Simulation summary

Within PBEsol, Al1 Si2 Tc2 in I4/mmm, tetragonal (compare: mixture) is found to have a PBEsol equilibrium volume of 13.12 Å³/atom, an energy of formation ΔE<sub>f</sub> (GGA-PBEsol) of -0.642 eV per atom and a highest PBEsol on-site magnetic moment of 0.00 μB. As1 S1 Sn2 in R-3m, rhombohedral (compare: mixture) was studied in PBEsol, where its PBEsol equilibrium volume equals 23.28 Å³/atom and its energy of formation ΔE<sub>f</sub> (GGA-PBEsol) equals -0.221 eV per atom. B5 Be1 Lu1 Y2 in Amm2, orthorhombic (compare: mixture) was studied in PBEsol, where its PBEsol equilibrium volume equals 12.13 Å³/atom and its energy of formation ΔE<sub>f</sub> (GGA-PBEsol) equals -0.517 eV per atom. Experiment gives CuTe (Pmmn) a volume of 21.37 Å³/atom (diffraction) and a formation enthalpy of -23.5 kJ/mol (give or take 0.016, at 298 K, from the electromotive force of cells). Within PBEsol, copper(II) telluride in F-43m, cubic (compare: structure) is found to have a PBEsol equilibrium volume of 24.22 Å³/atom and an energy of formation ΔE<sub>f</sub> (GGA-PBEsol) of 0.021 eV per atom. Cl2 Li3 N3 in C2/m, monoclinic (compare: mixture) was studied in PBEsol, where its PBEsol equilibrium volume equals 13.80 Å³/atom and its energy of formation ΔE<sub>f</sub> (GGA-PBEsol) equals -1.029 eV per atom. Experiment gives B1 Co1 W1 (Pnma) a volume of 10.20 Å³/atom (diffraction). B1 Co1 W1 in Pnma, orthorhombic (compare: mixture) was studied in PBEsol, where its PBEsol equilibrium volume equals 10.01 Å³/atom and its energy of formation ΔE<sub>f</sub> (GGA-PBEsol) equals -0.506 eV per atom. Within PBEsol, MgTeO4 in Cmmm (compare: structure) is found to have a PBEsol equilibrium volume of 11.22 Å³/atom and an energy of formation ΔE<sub>f</sub> (GGA-PBEsol) of -1.646 eV per atom. Experiment gives Cu2Sb (P4/nmm) a volume of 16.28 Å³/atom (diffraction) and a formation enthalpy of -2.74 kcal/mol (298 K). cuprostibite (dicopper antimonide) (compare: elements) was studied in PBEsol, where its PBEsol equilibrium volume equals 15.76 Å³/atom and its energy of formation ΔE<sub>f</sub> (GGA-PBEsol) equals 0.007 eV per atom. Measurements on B3 V2 (Cmcm) find a volume of 8.41 Å³/atom (diffraction) and a formation enthalpy of -345.18 kJ/mol, or -0.71551 eV/atom (298 K). B3 V2 in Cmcm, orthorhombic (compare: mixture) was studied in PBEsol, where its PBEsol equilibrium volume equals 8.13 Å³/atom and its energy of formation ΔE<sub>f</sub> (GGA-PBEsol) equals -0.858 eV per atom.